DFT results

MgCdRh<sub>8</sub>Zn<sub>4</sub>Ge<sub>2</sub> (I4/mmm, No. 139) | WC | density of states within about 0.4 eV of the Fermi level: 0.356 states/eV per atom
Ba3Ag3Cd2InGe6 (F222) | PBEsol | density of states within about 0.4 eV of the Fermi level: 0.266 states/eV per atom
W<sub>3</sub>GaC<sub>2</sub> (P6<sub>3</sub>/mmc, No. 194) | LDA | density of states within about 0.4 eV of the Fermi level: 0.582 states/eV per atom
Zr<sub>3</sub>Bi<sub>2</sub>As (Cmcm, No. 63) | LDA | density of states within about 0.4 eV of the Fermi level: 0.581 states/eV per atom
ZrMn<sub>6</sub>Ge<sub>6</sub> (P6/mmm, No. 191), spin-parallel state | r²SCAN | density of states within about 0.4 eV of the Fermi level: 0.350 states/eV per atom | largest spin moment on one atom: 2.414 μB; vs experimental value: ZrMn6Ge6 (P6/mmm): ordered moment = 2.06 μB (for Mn, 300 K, neutron powder diffraction)
Al<sub>3</sub>In<sub>3</sub>P<sub>2</sub>N<sub>3</sub>Sb (Pmm2, No. 25), (100)-plane biaxial strain: -0.5% | HSE06 | density of states within about 0.4 eV of the Fermi level: 0.164 states/eV per atom
Hf<sub>4</sub>GaO<sub>8</sub> (F-43m, No. 216), (001)-plane biaxial strain: -0.5% | HSE06 | density of states within about 0.4 eV of the Fermi level: 0.203 states/eV per atom | energy relative to the unstrained cell: 0.285 meV/atom | mean in-plane stress, positive in tension: -0.578 GPa
Ca<sub>3</sub>Sc<sub>2</sub>O<sub>7</sub> (I4/mmm, No. 139) | SCAN+rVV10 (remark: doubtful: the average over energy may be far from the value at the Fermi level itself, and can even change the other way) | density of states within about 0.4 eV of the Fermi level: 0.828 states/eV per atom
CdMnOS (Pmmn, No. 59), +−+− spin arrangement | PBEsol | density of states within about 0.4 eV of the Fermi level: 0.279 states/eV per atom | largest spin moment on one atom: 3.925 μB
MoReS<sub>4</sub> (P-3m1, No. 164), external pressure of 1 GPa | rev-vdW-DF2 | density of states within about 0.4 eV of the Fermi level: 0.553 states/eV per atom
HfTa3SiC2 (Cmcm) | r2SCAN+SOC | density of states within about 0.4 eV of the Fermi level: 0.335 states/eV per atom
Ag<sub>2</sub>ZnO<sub>4</sub> (Fd-3m, No. 227) | revTPSS (remark: doubtful: a missing or small moment may come from starting with too little spin, or none) | density of states within about 0.4 eV of the Fermi level: 1.018 states/eV per atom
Y<sub>2</sub>NiGe<sub>3</sub> (P6/mmm, No. 191), under biaxial strain of +3% in the (11-20) plane, other dimensions fixed | r²SCAN | density of states within about 0.4 eV of the Fermi level: 0.369 states/eV per atom | energy relative to the unstrained cell: 22.30 meV/atom | mean in-plane stress, positive in tension: 5.863 GPa
CoPd3 (Pmmn), spins parallel | PBEsol | density of states within about 0.4 eV of the Fermi level: 1.339 states/eV per atom | spin polarisation near the Fermi level: -62.14 % | largest spin moment on one atom: 2.071 μB; vs experimental value: CoPd3 (alloy, Fm-3m): ordered moment = 2 μB (for Co, neutron diffuse scattering)
WPt<sub>2</sub>Al<sub>4</sub> (R-3m, No. 166) | vdW-DF2 | density of states within about 0.4 eV of the Fermi level: 0.601 states/eV per atom
Cu<sub>4</sub>SnGeTe<sub>6</sub> (Cm, No. 8) | HSE06 | density of states within about 0.4 eV of the Fermi level: 0.075 states/eV per atom
C8H8O2Te2 (P-1), +1% biaxial strain in the (001) plane, other dimensions held | rVV10 | density of states within about 0.4 eV of the Fermi level: 0.096 states/eV per atom | energy relative to the unstrained cell: 0.160 meV/atom | mean in-plane stress, positive in tension: 0.277 GPa
Co<sub>2</sub>Pt<sub>3</sub>Pd<sub>2</sub> (C2/m, No. 12), AFM, alternating (010) planes | TM | density of states within about 0.4 eV of the Fermi level: 0.984 states/eV per atom | largest spin moment on one atom: 2.027 μB
MnFePtCo (Imm2, No. 44), uniaxially strained by -2.4% along [100] | LDA | density of states within about 0.4 eV of the Fermi level: 1.444 states/eV per atom | largest spin moment on one atom: 2.095 μB
TaNb<sub>2</sub>WC<sub>4</sub> (R3m, No. 160), R3m atomic arrangement with 20% mixed pairs | PBEsol | density of states within about 0.4 eV of the Fermi level: 0.363 states/eV per atom
TiRuAl (Amm2), -1.5% uniaxial strain along [001] | rev-vdW-DF2 | density of states within about 0.4 eV of the Fermi level: 1.034 states/eV per atom | energy relative to the unstrained cell: 2.180 meV/atom | uniaxial stress, positive in tension: -2.848 GPa
LaMnRuP<sub>2</sub> (I-4m2, No. 119) | r²SCAN | density of states within about 0.4 eV of the Fermi level: 0.654 states/eV per atom
MnAu<sub>7</sub> (I4/mmm, No. 139) | BEEF-vdW | density of states within about 0.4 eV of the Fermi level: 0.410 states/eV per atom | largest spin moment on one atom: 4.117 μB
Mo<sub>2</sub>Re<sub>2</sub>S<sub>7</sub>Se (P3m1, No. 156), external pressure of 1 GPa | r2SCAN+D3(BJ) | density of states within about 0.4 eV of the Fermi level: 0.479 states/eV per atom
NbVNi4 (Pmmn) | HISS | density of states within about 0.4 eV of the Fermi level: 0.492 states/eV per atom
Hf<sub>3</sub>Co<sub>6</sub>B<sub>3</sub>Si<sub>2</sub>Ge (Fmm2, No. 42), (001)-plane biaxial strain: -2.25% | WC | density of states within about 0.4 eV of the Fermi level: 0.538 states/eV per atom
Sr4Ir4Ga2SnGe (I4mm) | LDA | density of states within about 0.4 eV of the Fermi level: 0.501 states/eV per atom
Au<sub>9</sub>In<sub>3</sub>Bi<sub>2</sub>Sb (R3, No. 146), external pressure of 8 GPa | LDA | density of states within about 0.4 eV of the Fermi level: 0.325 states/eV per atom
Sc<sub>3</sub>SnN<sub>2</sub> (P6<sub>3</sub>/mmc, No. 194) | rMS-RPBEl | density of states within about 0.4 eV of the Fermi level: 0.249 states/eV per atom
FeGa2Al6 (P-62m), spins up-up-down | PBEsol | density of states within about 0.4 eV of the Fermi level: 0.340 states/eV per atom | spin polarisation near the Fermi level: 0.10 % | largest spin moment on one atom: 0.469 μB | energy relative to the parallel start: -2.967 meV per Fe atom
MoTlOF<sub>2</sub> (Imma, No. 74), Imma ordered phase | PBEsol | density of states within about 0.4 eV of the Fermi level: 0.455 states/eV per atom | energy relative to the P4/mmm order: -61.42 meV/atom
Mn<sub>5</sub>Pt (Cmmm, No. 65), [001]–[100] shear strain: +1.12% | LDA (VWN) | density of states within about 0.4 eV of the Fermi level: 1.111 states/eV per atom | largest spin moment on one atom: 2.206 μB